Calculated properties

gaseous Si(OEt)3, name: triethoxosilicon by r2SCAN-D4//ωB97X-D3(BJ) (remark: not checked against measurements) -> vertical ionization energy 7.37 eV, adiabatic ionization energy 5.91 eV, vertical electron affinity 0.36 eV, adiabatic electron affinity 1.27 eV, anion vertical detachment energy 2.14 eV
amorphous Ga2O3, O atom (bonded to 4 Ga; 3.18 Å from the defect) at interstitial H (charge +1; as a hydroxyl; nearest metals Ga at 2.4 Å, Ga at 2.5 Å, Ga at 2.6 Å, Ga at 2.6 Å and Ga at 2.7 Å) by r2SCAN (remark: not checked against measurements; a learned potential made the glass; without the cell's charged background, about 0.2 eV higher per unit of positive charge; with the core hole its sign may differ) -> initial-state O 1s binding-energy shift (relative to its element's mean in the defect-free film) 0.42 eV, initial-state O 1s binding-energy shift (relative to the same atom without the defect) 0.21 eV
hydroxylated m-ZrO2(-111), bridging OH coverage 4.5 nm⁻², tricarbonyl(trimethylenemethane)ruthenium adsorbed on a full inhibitor layer of aniline (bound by aniline + OH* → C6H6N* + H2O; 2.3 per nm²), less one molecule per cell,, 1.33 nm² cell by r2SCAN+rVV10 (remark: not checked against measurements) -> molecular adsorption energy (negative if bound) -0.98 eV
surface reaction BO(ads) → B(ads) + O(ads) on Ir(111) by rev-vdW-DF2 (remark: not checked against measurements) -> reaction energy (each species adsorbed separately) 1.05 eV
Ta(CH3OH)(CH3O)2(NH) adsorbed on the N termination of epsilon-TaN(10-11) by rev-vdW-DF2 -> Ta-N bond length within the adsorbate 2.05 Å
clean (111)-oriented Cu2O surface, surface Cu atom (bonded to 2 O; 0.7 Å below the surface's top heavy atom; one of 12 alike) by r2SCAN ΔSCF on r2SCAN+rVV10 geometries (remark: its lab check passed, but had no case like this; another termination may be more stable; the surface is metastable, as it has a lower form; less sure for a transition metal in a compound) -> initial-state part of the Cu 2p3/2 shift (relative to the substrate's own line) 0.26 eV
reaction MoI4* + SiI3* → MoI3* + SiI4* on the Si-terminated Mo3Si(110) surface by rev-vdW-DF2 (remark: close to its periodic image, so may depend on the cell's size) -> Mo-I distance in the transition state (breaking bond) 3.33 Å, I-Si distance in the transition state (forming bond) 3.85 Å, magnitude of the transition state's imaginary frequency (rigid slab) 31 cm-1, net Bader charge on the adsorbate in the transition state -1.02 e, zero-point correction to the forward barrier -0.01 eV
gas-phase reaction SiH3OH → SiHOH + H2 by r2SCAN-D4//PBE0-D3(BJ) (remark: the same calculation in ωB97M-V missed its lab check on main-group barriers) -> activation enthalpy at 298 K (one step) 250.4 kJ/mol
gaseous FeOCl2, name: dichlorooxoiron by CCSD(T)//ωB97X-D3(BJ) (remark: not checked against measurements; spin-contaminated) -> vertical electron affinity 3.47 eV
a Si dangling bond (backed by three Si) near the interface of Si2N2O on Si(001), 1.0 Å into the Si from interface 2, total charge 0, reaction: Si• + HF → Si-F + H by r2SCAN (remark: one path at one site in one model; a route with other bond changes is lower; the released atom ends up bonded, not free; only H's modes are counted; not checked against measurements) -> zero-point correction to the forward barrier (with hydrogen) -0.176 eV, zero-point correction to the forward barrier (with deuterium) -0.125 eV, zero-point correction to the reverse barrier (with hydrogen) -0.110 eV, zero-point correction to the reverse barrier (with deuterium) -0.078 eV, zero-point correction to the reaction energy (with hydrogen) -0.066 eV, zero-point correction to the reaction energy (with deuterium) -0.047 eV
gas-phase reaction SbBr3 + H2O → SbBr2(OH) + HBr by CCSD(T)//PBE0-D3(BJ) (remark: not checked against measurements) -> reaction enthalpy at 298 K 51.5 kJ/mol
Si–Cl bond cleavage in SiCl3-Cl by HF2⁻ in aqueous solution, 3 further explicit waters, etchant at 1 mol/L, associative path by LC-ωPBE-D3(BJ)/SMD//B3LYP-D4 (remark: this method missed its lab check; the change with temperature is unreliable) -> log10 of the Eyring rate per bond in s⁻¹ (80 °C, 1 mol/L of etchant) 4.0
bare W(110) slab, reaction HfCp(NMe2)3 → Hf(C5H5)(NMe2)2* + NMe2* (HfCp(NMe2)3 = (cyclopentadienyl)tris(dimethylamido)hafnium) at a full inhibitor layer of benzenethiol (bound by PhSH → C6H5* + S* + ½ H2; 2.0 per nm²), 1.48 nm² cell, gas at 10 Pa by transition-state theory on rev-vdW-DF2//r2SCAN+rVV10 (remark: not checked against measurements; the inhibitors move aside, over an unknown barrier; the product can fall back, so it assumes a further step that takes 1 s; with estimated vibrations) -> log10 of the net rate per site in s⁻¹, ignoring competing reactions (150 °C) -28.4, log10 of the net rate per site in s⁻¹, ignoring competing reactions (250 °C) -26.8, log10 of the net rate per site in s⁻¹, ignoring competing reactions (350 °C) -25.7
amorphous In-Ga-Zn oxide (In:Ga:Zn = 1:3:6), Zn atom (neighbours O at 1.83, 1.85 and 1.91 Å; nearest metal Zn at 3.07 Å; 2.56 Å from the defect) at an O vacancy (charge +2; the missing O was bonded to 1 Ga and 3 Zn; nearest metals Zn at 2.2 Å, Ga at 2.5 Å, Zn at 2.6 Å, Zn at 2.7 Å and Zn at 3.4 Å) by LAK ΔSCF on r2SCAN geometries (remark: not checked against measurements; a learned potential made the glass; without the cell's charged background, about 0.2 eV higher per unit of positive charge) -> core-level Zn 2p binding-energy shift (relative to its element's mean in the defect-free film) 0.57 eV
(10-14)-oriented NiCl2 surface, reaction Ni* + Cl* + HNMe2(g) → Ni(NMe2)* + HCl(g) at a top Ni atom (originally bonded to 5 Cl), 1.44 nm² cell by RPBE//r2SCAN+rVV10 (remark: not checked against measurements) -> reaction energy of the ligand's uptake 0.94 eV
CdSe [P63mc], inversion domain boundary of the type IDB* on (10-10), after sliding sideways from the ideal structure by LDA on r2SCAN geometries (remark: not checked against measurements) -> fault energy 110 mJ/m²
intermediate in the aqueous cleavage of the Si-N bond of Si(NH2)-NH at a corner of the cage Si4(NH)6, whose other corners bear H (a cluster model of silicon nitride) by OH⁻, 3 further explicit waters, etchant at 1 mol/L, associative path; at this point: adduct by B3LYP-D4/C-PCM -> Si-N distance (bond to the leaving group) 1.792 Å, Si-O distance (new bond) 1.840 Å, angle between the new bond and the bond to the leaving group 87 degrees
wurtzite-structure Al0.75Sc0.25N with 6.25% cation-site occupancy by silicon and 2.08% charge-compensating metal-site vacancies, stress-free, one quasi-random Al32Sc12Si3N48 cell, single domain by r2SCAN+rVV10 (remark: this method missed its lab check) -> piezoelectric constant d33 14.0 pm/V, piezoelectric constant d31 -4.8 pm/V, piezoelectric constant d15 -2.8 pm/V, piezoelectric constant d33,f of a clamped film (along c) 9.25 pm/V
amorphous InGaZnO4 (cooled at 270 K/ps), Ga atom (neighbours O at 1.79, 1.89, 1.94, 2.06 and 2.11 Å; nearest metal Ga at 2.97 Å; 2.51 Å from the defect) at interstitial H (charge +1; as a hydroxyl; nearest metals Ga at 2.5 Å, Ga at 2.6 Å, Ga at 2.7 Å, In at 2.8 Å and Zn at 2.8 Å) by r2SCAN (remark: such values missed their lab check; a learned potential made the glass; the sign means little, as η is near 1) -> quadrupole coupling C_Q of ⁷¹Ga 16.3 MHz, field-gradient asymmetry η 0.90
(001)-oriented ferroelectric BaTiO3 film (P4mm) sandwiched between short-circuited VN(001) electrodes, 17 cation planes thick, ending in TiO2, rock-salt VN strained to fit the film, abrupt single-domain model, at the interface that the polarization points toward by r2SCAN+rVV10 (remark: not checked against measurements) -> distance from the film's outermost cations to the electrode's first plane 2.02 Å, buckling of the electrode's first plane 0.15 Å, Bader charge of the nearer half of the electrode 2.04 e/nm², mean Bader charge of the film's outermost O -1.27 e, greatest height of the film's O beyond its outermost cations -0.03 Å
KTaO3 with the perovskite structure, (001) film at -1% biaxial strain, space group P4mm by PBEsol (remark: not checked against measurements) -> strain energy relative to the stress-free cell 19.8 meV per formula unit, mean in-plane stress (positive if tensile) -4.9 GPa
reaction Rh(Me-amd)(CO)2(g) → Rh(s) + CH3NCCH2(g) + HCN(g) + 2 CO(g) + 3/2 H2(g), Me-amd: N,N'-dimethylacetamidinate by optB88-vdW//rev-vdW-DF2 (remark: this method missed its lab check, putting depositions too far uphill) -> electronic reaction energy 4.54 eV, reaction free energy with each gas at 1 bar (200 °C) 0.91 eV, reaction free energy with each gas at 1 bar (300 °C) 0.28 eV, reaction free energy with each gas at 1 bar (400 °C) -0.36 eV
CoSi [P213], free-standing 1.21 nm diameter [100] nanowire, 48 atoms per repeat, as Co24Si24, 300 K, current along the wire, by projection on atomic spheres by r2SCAN (remark: magnetic here, unlike the bulk, perhaps spuriously; functionals differ widely on its moments; the k-mesh may miscount a channel) -> share of the ballistic conductance (on the undercoordinated atoms) 63.0 %
Σ11 (113) symmetric tilt grain boundary about the [1-10] axis in fluorite CoSi2, with W substituting for Co, 1.07 solute atoms per nm² by RPBE (remark: not checked against measurements) -> segregation energy from the same sort of site in bulk CoSi2 (negative if bound) (most stable site) -1.65 eV
gaseous Hf(OMe), name: methoxohafnium by CCSD(T)//ωB97X-D3(BJ) (remark: not checked against measurements) -> vertical ionization energy 6.29 eV
the gas-phase ligand exchange MoCp(CO)2(NO) + AlCl3 → MoCl(CO)2(NO) + AlCpCl2 by transition-state theory with Eckart tunneling on ωB97M-V//ωB97X-D3(BJ) (remark: not checked against measurements; in ωB97M-V at 300 °C it's limited by the products' separation, so only an upper bound) -> log10 of the reaction probability per collision (100 °C, high-pressure limit) -20.3, log10 of the reaction probability per collision (200 °C, high-pressure limit) -15.7, log10 of the reaction probability per collision (300 °C, high-pressure limit) -12.7, log10 of the reaction probability per collision (400 °C, high-pressure limit) -10.6
YAG (Y3Al5O12) [Ia-3d], Zn_Al, on the 24d site with 4 O neighbours at a mean 1.77 Å by DD-RSH-CAM (remark: the host's gap may be too wide; this method missed its lab check) -> transition level above valence band (0/-1) 2.15 eV, transition level below conduction band (0/-1) 5.94 eV
Al_Zr defect in an MIM stack of orthorhombic Hf0.5Zr0.5O2 between W(001) electrodes, 8.0 Å from the electrode's outer plane at interface 2, in the orthorhombic Hf0.5Zr0.5O2, at a site bonded to 7 O, 7.5×10¹³ per cm² by HSE06 (remark: one site in one model; a hybrid's energy for a metal is a doubtful reference; not checked against measurements) -> formation energy at the electrode's Fermi level (against fcc Al and hcp Zr) 1.88 eV
La2Cu2In [P4/mbm] by r2SCAN -> lattice constant a 7.849 Å, lattice constant c 3.943 Å; vs measured: a = 7.808, c = 4.001 Å (diffraction)
tin-doped monoclinic HfO2, S.G. P21/c, 6.25% cation-site doping, 3.12% of O sites vacant and uncompensated, stress-free, one quasi-random Hf30Sn2O62 cell by LDA (remark: not checked against measurements) -> mean static permittivity (at fixed strain) 18.6, mean optical permittivity 5.22, lowest principal static permittivity (at fixed strain) 15.6, middle principal static permittivity (at fixed strain) 19.4, highest principal static permittivity (at fixed strain) 20.8
rock-salt MgO with 2 Ba for Mg in 16 formula units, one quasi-random cell, stress-free, space group Fmm2, pseudocubic axes a ≤ b ≤ c by r2SCAN+rVV10 (remark: not checked against measurements; the rock-salt cell is partly reconstructed) -> lattice constant a 4.139 Å, lattice constant b 4.618 Å, lattice constant c 4.618 Å, volume per formula unit 22.06 Å³, largest deviation of a cell angle from 90° 2.1 degrees
otherwise bare GaN(10-10), reaction H* + H* → H2(g) (recombinative desorption) at two top atoms that surface each other across a trough (Ga-H and N-H), 1.32 nm² cell by transition-state theory on RPBE//r2SCAN+rVV10 (remark: r2SCAN+rVV10 missed its lab check on barriers) -> log10 of the rate constant of crossing the barrier in s⁻¹ (700 °C) 6.5, log10 of the rate constant of crossing the barrier in s⁻¹ (900 °C) 7.6, log10 of the rate constant of crossing the barrier in s⁻¹ (1100 °C) 8.4